Calculated properties

| Crystal | Symmetry | Case | Method | Remark | Result | observed |
|---|---|---|---|---|---|---|
| NbS | R-3m, #166 | - | r2SCAN | - | net magnetization 0.00 μ_B/atom | - |
| SrRa2I6 | I4/mmm, #139 | - | r2SCAN+rVV10 | - | wavenumber of the softest optical phonon 22 cm⁻¹; highest phonon frequency 121 cm⁻¹ | - |
| GaZnPt4Si | P4/mmm, #123 | - | PBEsol | - | formation energy per atom -0.62 eV atom⁻¹ | - |
| TaNdO4 | P2_1/c, #14 | - | HSE06 | 4f levels left out | calculated minimum vertical gap between the valence and conduction bands 5.34 eV | - |
| elpasolite AlKCs2F6 | - | - | HSE06 | - | calculated E_g 9.41 eV | - |
| SnNa2Se3 | Aea2, #41 | - | r2SCAN | - | average volume per atom 28.4 Å3/atom | - |
| Sn4Cu3Rh8Ti | Pm-3m, #221 | - | r2SCAN | - | average volume per atom 14.8 Å3/atom | - |
| Li5Tl2Sb | I4/mmm | - | r2SCAN | - | formation energy per atom -0.40 eV atom⁻¹ | - |
| elpasolite LuKCs2F6 | - | - | r2SCAN+rVV10 | - | average volume per atom 20.0 Å3/atom | - |
| Cs4Br9Cl3 | Pm, #6 | gap: HSE06, wavelength: 589, thickness: 500 | an independent-particle absorption spectrum (r2SCAN+rVV10, shifted to HSE06's gap) | - | calculated absorption onset relative to the band gap 0.06 eV; index of refraction at 589 nm 2.11; birefringence at 589 nm 0.758 | - |
| GaInO3 | R3c, #161 | - | HSE06 | - | calculated minimum vertical gap between the valence and conduction bands 3.54 eV; mass density 7.04 g/cc; E_hull (compound itself excluded from the hull) 61 meV/atom | GaInO3 (β-Ga2O3 type, C2/m): band gap 3.3 eV (approximate) |
| AsF3 | Pna21 | - | r2SCAN | - | average volume per atom 16.8 Å3/atom | - |
| BiLaOS2 | P2_1/m, #11 | - | r2SCAN+rVV10 | - | static ε_r 70.5 | - |
| MgBeAs | P4/nmm | - | r2SCAN | - | formation energy per atom -0.14 eV atom⁻¹ | - |
| AgLi2P | P6_3/mmc, #194 | - | HSE06 | - | average volume per atom 15.6 Å3/atom | - |
| α-FeF3 | - | - | r2SCAN+U | - | mass density 3.66 g/cc | density 3.52 g/cm³ (D0_12) |
| InMg2RbCl6 | Fm-3m, #225 | - | HSE06+D3 | - | formation energy per atom -1.94 eV atom⁻¹ | - |
| Nb2CaS4 | Pbcm, #57 | - | r2SCAN | - | formation energy per atom -1.66 eV atom⁻¹ | - |
| NaSmC2O6 | R-3, #148 | - | r2SCAN | - | mass density 3.94 g/cc; E_hull (compound itself excluded from the hull) 42 meV/atom | - |
| BiLiNa2 | Fm-3m, #225 | temperature: 300 | PET-OMAD, anharmonic (SCPH), at 300 K (on a structure that the potential relaxed and DFT didn't) | - | volume at 300 K from SCPH with a machine-learned potential 26.54 Å3/atom | - |
| L21 InCu2Ho | - | - | r2SCAN | - | average volume per atom 17.6 Å3/atom | volume 17.77 Å³/atom (diffraction) |
| NeCs2PdBr6 | Fm-3m, #225 | - | r2SCAN+rVV10 | - | formation energy per atom -1.06 eV atom⁻¹ | - |
| Rh2ThGe2 | I4/mmm, #139 | - | anisotropic Eliashberg theory in PBEsol | - | T_c obtained by solving the anisotropic Eliashberg equations 0.3 K | - |
| PdTaSi | Pnma, #62 | - | r2SCAN | - | net magnetization 0.00 μ_B/atom | - |
| BaSbO3 | Fm-3m, #225 | - | G0W0@r2SCAN (with r2SCAN's spin-orbit coupling added) | - | calculated min. direct gap (G0W0, incl. SOC) 3.01 eV; calculated E_g,dir − E_g (G0W0+SOC) 1.32 eV | - |
| ScAgCs2Cl6 | Fm-3m, #225 | - | HSE06+D3 | - | formation energy per atom -2.10 eV atom⁻¹ | - |
| AlPtP | F-43m, #216 | - | r2SCAN, from the optical spectrum | - | Drude plasma energy ħω_p 3.70 eV | - |
| perovskite MgKF3 | Pm-3m, #221 | - | r2SCAN+rVV10 | - | static ε_r 5.9 | static permittivity 5.98 |
| CuAsSe | Pnma | temperature: 300 | Boltzmann equation in PET-MAD, on a structure that the potential relaxed and DFT didn't | - | mean LTC at 300 K (phonon Boltzmann equation, machine-learned force field) 5.31 W/(m·K); maximum directional lattice thermal conductivity κ_lat at T = 300 K (BTE with MLIP force constants) 6.26 W/(m·K); smallest eigenvalue of κ_lat (ML potential, phonon BTE, T = 300 K) 4.36 W/(m·K); κ_ph anisotropy ratio (max/min, 300 K, MLFF + BTE) 1.44; Tr(κ_L)/3 of the isotope-pure crystal at 300 K from the phonon Boltzmann equation with an ML interatomic potential 5.35 W/(m·K); average phonon linewidth as a percentage of frequency at 300 K from a BTE calculation with a machine learning potential (MLP) 2.1 % | - |
| TiSe2O6 | P2_1/c, #14 | - | r2SCAN | with a line 100% as strong at 217 cm⁻¹ | frequency of the most intense Raman mode in the 120–400 cm⁻¹ range 334 cm⁻¹ | - |
| BeTe | F-43m, #216 | - | r2SCAN+rVV10 | - | calculated minimum vertical gap between the valence and conduction bands 4.01 eV | smallest direct gap 4.1 eV (298 K) |
| KCaAs | P4/nmm | - | r2SCAN+rVV10 with independent particles and r2SCAN+rVV10's gap | - | high-frequency dielectric constant ε_∞ in the independent-particle approximation 5.85; polarization anisotropy of the absorption onset 0.17 eV | - |